DFT results

crystal; space group; case; theory; remark; result; experiment
ordered Hg0.5Zn0.5Te; P-4m2, tetragonal; -; r2SCAN; -; computed minimum vertical band gap 0.344 eV; -
Nb4CN3; Pmm2, orthorhombic; -; PBE; -; electronic density of states near the Fermi level (within about 0.4 eV) 0.322 states/eV per atom; -
indium(II) sulfide; -; two-dimensional (2D) nanosheet, -0.5% biaxial strain in its plane; r2SCAN; -; hole eff. mass (directional harmonic avg.) 0.558 m_0; -
ordered Ga0.75Al0.25N; P3m1, trigonal; +0.5% biaxial strain in the (0001) plane; GW (G₀W₀@PBEsol); -; computed minimum vertical band gap 3.783 eV; Ga0.75Al0.25N (alloy, P63mc): band gap 3.95 eV (film, 106 nm, 300 K, spectroscopic ellipsometry)
CsNS; Amm2, orthorhombic; -; LDA; -; lowest zone-center optical phonon frequency (negative if imaginary) 112.7 1/cm; -
Bi2SbS3; P-3m1, trigonal; on the lattice of Bi2SbSe3; WC; -; electronic density of states near the Fermi level (within about 0.2 eV) 0.617 states/eV per atom; -
scandium aluminum gallium nitride (Sc2AlGa3N6); P2/m, monoclinic; on the lattice of Sc2AlIn3N6; HSE06; doubtful: a control may not isolate what it is meant to, or may not be quite as described; computed band gap 1.57 eV; -
ordered Zr0.25Hf0.75O2; C222, orthorhombic; -; PBE; -; electron band mass 0.62 m_0; -
gallium aluminum selenide (GaAlSe3); Imma, orthorhombic; on the lattice of GaAlS3; PBEsol; -; computed band gap 0.00 eV; -
MoSTe; -; two-dimensional (2D) nanosheet; PBEsol+D3(BJ); -; electron band mass 0.65 m_0; -
Bi4S3Te3; -; sheet, +1% uniaxial strain in its plane, at right angles to a shortest lattice vector; PBEsol; -; electron band mass 0.11 m_0; -
HfGe2TiO8; C2/m, monoclinic; +2% biaxial strain in the (010) plane; GLLB-SC; -; hole eff. mass (directional harmonic avg.) 2.138 m_0; -
AlBN2; P-4m2, tetragonal; -3.6% biaxial strain in the (001) plane; PBEsol; -; electron band mass 0.50 m_0; -
scandium bismuth aluminum oxide (ScBi2AlO6); P-6m2, hexagonal; -; GW (G₀W₀@PBE); -; computed minimum vertical band gap 2.380 eV; -
nickel lead phosphide (NiPb3P4); I-42m, tetragonal; -; PBEsol; -; volume 24.9 Å^3/atom; -
In3AlN3As; Pmmm, orthorhombic; -; PBE; -; volume 15.2 Å^3/atom; -